Computed values

We ran GW (G₀W₀@HSE06) on ZnCoFe<sub>4</sub>O<sub>8</sub> (zinc cobalt iron oxide) [F-43m, cubic] and found that its calculated band gap is 2.58 eV. In experiments on ZnCoFe4O8 (alloy, Fd-3m), the band gap is 1.31 eV (diffuse reflectance). When Ca<sub>3</sub>H<sub>5</sub>Br [Cmcm, orthorhombic] is calculated with r2SCAN, the nearest neighbours (Ca–H) is 2.21 Å and the nearest neighbours (Ca–Br) is 3.04 Å.